1. InYN2(110) slab (No. 123), 7.2 Å film: DFT-PBEsol E_surf 0.95 J/m^2
2. CaH4CdO4, 2D sheet: PBE+D3(BJ) ionization potential 4.56 eV
3. wurtzite AlP(11-20) slab (No. 186), 5.8 Å film: PBE0@PBE electron affinity (EA) 3.93 eV
4. MgO(110) slab (No. 216), 4.9 Å film: DFT-PBE electron affinity (EA) 2.76 eV [experiment: MgO (rocksalt, Fm-3m): electron affinity 0.85 eV (300 K)]
5. MnSO4 (Cmcm): DFT-PBE enthalpy of formation -1.43 eV/atom [experiment: formation enthalpy -254.6 kcal/mol (298 K, evaluated from literature data)]
6. cobalt blue (Al2CoO4), neutral cobalt on the aluminum site (Co(Al)), 28-atom cell: DFT-PBE total magnetization of the cell 0.000 μ_B, max. atomic spin moment m_s 2.568 μ_B
7. HfTe3 (P21/m), sheet, 1 layer: DFT-PBEsol DOS within ~0.2 eV of E_F 0.339 states/eV per atom
8. Hg2SSe (P3m1): DFT-PBEsol lattice constant a 4.251 Å, c-axis length 20.89 Å
9. rocksalt AlAs (No. 225): DFT-PBEsol average volume per atom 18.1 Å3/atom [experiment: AlAs (F-43m): volume 22.67 Å³/atom (diffraction)]
10. CrV2Cs3F12 (No. 38): DFT (LDA) DOS within ~0.4 eV of E_F 0.358 states/eV per atom, DOS spin polarization near E_F 99.94 %, max. atomic spin moment m_s 2.366 μ_B
11. CuZrSi2 (No. 129), arsenic on the silicon site (As(Si)) (4-fold site), under -1% of biaxial strain in the (001) plane (on the ordered crystal's own axes), 1 in 16: DFT-PBE DOS within ~0.4 eV of E_F 0.302 states/eV per atom
12. SnSiO4(010) slab (No. 14), 6.8 Å film: PBEsol+D3 (remark: doubtful: it includes the strain energy of another functional's geometry) E_surf 1.53 J/m^2
13. rutile TiO2: DFT-HSE06 theoretical width of the largest electronic gap close to E_F 3.368 eV, theoretical E_LUMO − E_HOMO 3.368 eV [experiment: band gap 3.05 eV (rutile)]
14. PbCO3, film with its surfaces parallel to the (010) planes, about 8 Å thick, with S for the outermost O: PW91 theoretical band gap 2.18 eV
15. wurtzite SiGe (P63mc), (10-10) surface, 13.5 Å film, hydrogen-capped: PET-MAD-S 1.6 (machine-learned potential) surface energy referenced to the bulk and molecular H2 0.279 J/m^2
16. Ga2NP (P3m1), under -4.5% of biaxial strain in the (0001) plane: revPBE DOS within ~0.4 eV of E_F 0.095 states/eV per atom
17. CdZn2Mg4O7 (No. 12): DFT-PBE average electron effective mass 0.25 m_0
18. Ca5Sr (No. 12): DFT-r2SCAN DOS within ~0.4 eV of E_F 1.100 states/eV per atom
19. W2Ti(001) slab (No. 12), 9.0 Å film: DFT-PBE average distance from each atom to its closest neighbor 2.661 Å, geometric slab thickness excluding atomic radii 8.051 Å, shortest interatomic distance 2.625 Å
20. Ga3In2P2As3 (No. 8): LAK (remark: doubtful: it includes the strain energy of another functional's geometry) enthalpy of formation -0.46 eV/atom
21. ZrO2(100) slab (No. 29), 10.5 Å film: DFT-PBEsol average distance from each atom to its closest neighbor 2.022 Å, geometric slab thickness excluding atomic radii 9.765 Å, shortest interatomic distance 2.011 Å
22. PdAs2 (I4/mmm), sheet, 1 layer: DFT (LDA) (remark: doubtful) DOS within ~0.2 eV of E_F 0.210 states/eV per atom
23. TiSi(010) slab (No. 65), 8.4 Å film: PW91 DOS within ~0.2 eV of E_F 0.866 states/eV per atom
24. ZrTi3VN5 (I4mm): DFT-PBE enthalpy of formation -1.51 eV/atom
25. Hf3Ge2 (P4/mbm), (100) surface, 10.6 Å film: DFT (LDA) DOS within ~0.2 eV of E_F 0.929 states/eV per atom
26. AuCu3-type Pt3Nd: DFT-PBEsol enthalpy of formation -0.81 eV/atom
27. B20 NiSi(001) slab, 8.9 Å film: PET-OMat-S (machine-learned potential) E_surf 0.84 J/m^2
28. CdMgAsCl(11-20) slab (No. 156), 6.6 Å film: DFT-PBEsol electron affinity (EA) 4.45 eV
29. Zr2TiSe6 (C2/m), sheet, 1 layer: r²SCAN+D3(BJ) ionization potential 5.75 eV
30. Hf2Te3S3 (No. 6), 2D sheet, 1 layer: DFT (LDA) (remark: doubtful: it includes the strain energy of another functional's geometry) enthalpy of formation -0.90 eV/atom
31. RhLaGe3 (No. 107): DFT (LDA) DOS within ~0.2 eV of E_F 0.325 states/eV per atom
32. CdI2-type FeI2, neutral iron self-interstitial (Fe(i)), 24-atom cell: rev-vdW-DF2 DOS within ~0.4 eV of E_F 0.968 states/eV per atom, DOS spin polarization near E_F -27.28 %, total magnetization of the cell 5.298 μ_B, max. atomic spin moment m_s 3.313 μ_B